First-principles data

Ba2CoZnO2S2 (P3m1), +3.6% biaxial strain in the (0001) plane; LAK; largest on-site spin moment: 2.558 Bohr magnetons
Ti3Cu2In3 (P-62m); rVV10; magnetic moment: 0.1 μB/atom
SbNO (I212121), -3% uniaxial strain along [001]; hybrid DFT (HSE06); cell parameter a: 5.423 Å; lattice constant b: 5.880 Å; unit cell dimension c: 7.664 Å; volumetric mass density: 4.125 g cm⁻³; mean NN distance: 1.919 Å; shortest bond length from N to its first coordination sphere: 1.917 Å
YScFe2CGe2 (Cm); PET-OMat-S (machine-learned potential); formation energy: -0.6 eV/atom
CoPd2Ni9 (I4/mmm), I4/mmm order with 67% unlike pairs; BEEF-vdW; magnetic moment: 0.7 μB/atom
Fe4Ni2GaGe (P-4m2); MACE-MPA-0 (machine-learned potential) (remark: without LO-TO splitting); highest phonon wavenumber at q = 0 (without LO–TO splitting): 255 cm^-1
RbTlZn2Sb2 (P-3m1); DFT (PBEsol); c33: 30.30 GPa; c44: 13.71 GPa; isotropic Poisson ratio (VRH): 0.261; aggregate compressional wave velocity V_P: 2.979 km/s; isotropic aggregate V_S: 1.694 km/s; θ_D^el: 179.9 K
2H delafossite copper(I) chromite, spins up-up-down-down; HLE17; largest on-site spin moment: 3.040 Bohr magnetons; vs experiment: CuCrO2 (R-3m): ordered moment 2.8 μB (single crystal, for Cr, 5 K, neutron diffraction)
weberite-type Na2NiCrF7, -1.5% biaxial strain in the (001) plane, other dimensions held; DFT (PBEsol) (remark: doubtful); hole eff. mass (directional harmonic avg.): 5.986 m₀
NaCl-type gallium monotelluride, at 2 GPa; DFT (r2SCAN); cell parameter a: 5.794 Å; volumetric mass density: 6.738 g cm⁻³; mean NN distance: 2.897 Å; shortest bond length from Ga to its first coordination sphere: 2.897 Å; largest Ga–ligand distance in the first coordination shell: 2.897 Å; volumetric change: -3.363 %; vs experiment: GaTe (monoclinic, C2/m) at ambient pressure: density 5.44 g/cm³
POCl3 (Pmn21); HSE06+D3; calculated bandgap: 6.4 eV
TiCoSi (F-43m); DFT (r2SCAN); average volume per atom: 14 A^3/atom
Tl2Te5 (C2/m); DFT (PBEsol) (remark: doubtful); unit cell dimension c: 5.412 Å
K2CdSiTe4 (I-42m), +2% biaxial strain in the (110) plane; hybrid DFT (HSE06); calculated bandgap: 1.9 eV
manganese aluminium boride MAB phase (Cmmm), -1.2% biaxial strain in the (100) plane; HISS; calculated bandgap: 0.0 eV; vs experiment: unstrained Mn2AlB2 (Cmmm): band gap 0 eV (metallic, no gap)
Nb2CSe2 (R-3m); vdW-DF2 (remark: doubtful: it includes the strain energy of another functional's geometry); formation energy: -0.7 eV/atom
Mo2VReS8 (Imm2); HISS+SOC; calculated E_g^dir: 1.373 eV
dialuminum triselenide (Al2Se3) (Imm2); AM05; average volume per atom: 25 A^3/atom; vs experiment: Al2Se3 (Cc): volume 24.63 Å³/atom (diffraction)
Zr2PtPdGa2 (P-6m2); DFT (PBEsol); lowest zone-center optical phonon frequency (negative if imaginary): 74.11 cm^-1
Mo2S2SeTe, 2D slab; evGW0@r2SCAN; calculated bandgap: 2.2 eV
In2Ga2P3Sb (Cm), -1.5% biaxial strain in the (010) plane; DFT (PBEsol); cell parameter a: 13.55 Å; lattice constant b: 4.141 Å; unit cell dimension c: 7.038 Å; volumetric mass density: 4.984 g cm⁻³; mean NN distance: 2.449 Å; shortest bond length from In to its first coordination sphere: 2.474 Å
C4H6N2O4 (P-1), at 2 GPa; PBE0; calculated bandgap: 5.3 eV
CoFe8Ni3 (P2/m); EAM (force field); bulk elastic modulus: 159 GPa
Sn3Zn2Te5 (R-3m), at 4 GPa; PET-MAD-S 1.6 (machine-learned potential); average volume per atom: 26 A^3/atom